1. MoW2Co (space group Ama2): SevenNet-0 (machine-learned potential) cell volume per atom 14.8 Å³/atom
2. IrMn (space group Pmma, orthorhombic): PBEsol+SOC magnetic moment per atom 0.00 μ_B/atom
3. Sc2HfCu (space group P4/mmm), +0.5% uniaxial strain along [001]: r2SCAN cell volume per atom 20.1 Å³/atom
4. CdK2Cl2Br2 (space group I4/mmm, tetragonal): PET-OMat-S+D3(BJ) (machine-learned potential) formation energy from the elements -1.73 eV per atom
5. HfTiPb2O6 (space group P4mm, tetragonal): r2SCAN calculated lowest direct band-gap energy E_dir 2.457 eV
6. Al4NiPtRh2 (space group R-3m, rhombohedral), strained +4.5% in shear between [1-100] and [0001]: LDA density of states N(E) averaged over approximately EF ± 0.2 eV 0.496 states/eV per atom
7. Cs6OPo2 (space group P-3m1, trigonal): MS-B86bl cell volume per atom 49.1 Å³/atom
8. ZnPd2Sc3 (space group P4/mmm, tetragonal): r2SCAN density of states N(E) averaged over approximately EF ± 0.2 eV 0.562 states/eV per atom
9. Lu2Ba3S6 (space group I4/mmm, tetragonal): vdW-DF2 cell volume per atom 31.1 Å³/atom
10. In4NAs2Sb (space group I-4, tetragonal): WC calculated Eg 0.00 eV
11. Mn2FeAl (space group P4/mmm): MACE-MPA-0 (machine-learned potential) (remark: doubtful: it relaxed to a cell whose proportions differ from the given one's by over 8%) cell volume per atom 12.4 Å³/atom
12. InPt6Ge (space group P4/mmm, tetragonal): HSE06 cell volume per atom 15.5 Å³/atom
13. In3AlN2PAs (space group P1, triclinic), uniaxial strain ε = -3% along [001]: PET-MAD-S 1.6 (machine-learned potential) strain-induced change in total energy 6.588 meV per atom, uniaxial stress (tension positive) -3.648 GPa
14. ordered SrMg0.5Zn0.5 (space group R3m, rhombohedral): MS-B86bl density of states N(E) averaged over approximately EF ± 0.2 eV 0.981 states/eV per atom, mean magnitude of the group velocity on the Fermi surface 4.407 10⁵ m/s
15. D03 AlCu3: EAM (force field) (remark: without LO-TO splitting) highest optical phonon frequency at Γ 267 1/cm
16. TaP (space group I41md, tetragonal): PBEsol lowest zone-centre optic mode frequency (negative when imaginary) 144.5 1/cm
17. PbSnZn2Sb4 (space group I-4, tetragonal): r2SCAN lattice parameter along the a axis 6.350 Å, c 12.80 Å, D_calc 6.071 g/cc, average nearest-neighbor distance ⟨dNN⟩ 2.702 Å, minimum first-shell coordination distance d_min of Pb 2.916 Å, longest Pb–neighbour distance in the first coordination sphere 2.916 Å
18. AuAlBa2 (space group P3m1, trigonal), keeping the Ba2MgAu lattice: rSCAN density of states N(E) averaged over approximately EF ± 0.2 eV 1.145 states/eV per atom, mean magnitude of the group velocity on the Fermi surface 2.662 10⁵ m/s
19. cubic CdF2: r2SCAN+D4 cell volume per atom 13.1 Å³/atom; vs measured: volume 13.03 Å³/atom (diffraction)
20. wurtzite InP (space group P63mc, hexagonal), ε = -2.4% along [11-20], all other strain components zero: HSE06 average nearest-neighbor distance ⟨dNN⟩ 2.528 Å, minimum first-shell coordination distance d_min of In 2.528 Å, longest In–neighbour distance in the first coordination sphere 2.547 Å
21. Nb2Ni (space group P63/mmc): MACE-MPA-0 (machine-learned potential) formation energy from the elements -0.07 eV per atom
22. MnBaCs2Br6 (space group P-3m1, trigonal): LDA (remark: doubtful: it includes the strain energy of another functional's geometry) formation energy from the elements -1.75 eV per atom
23. PdNa2S2 (space group Cmc21, orthorhombic): r2SCAN+rVV10 effective mass of electrons 0.71 mₑ
24. BiSr2O2 (space group I4/mmm, tetragonal): PBEsol density of states N(E) averaged over approximately EF ± 0.2 eV 0.553 states/eV per atom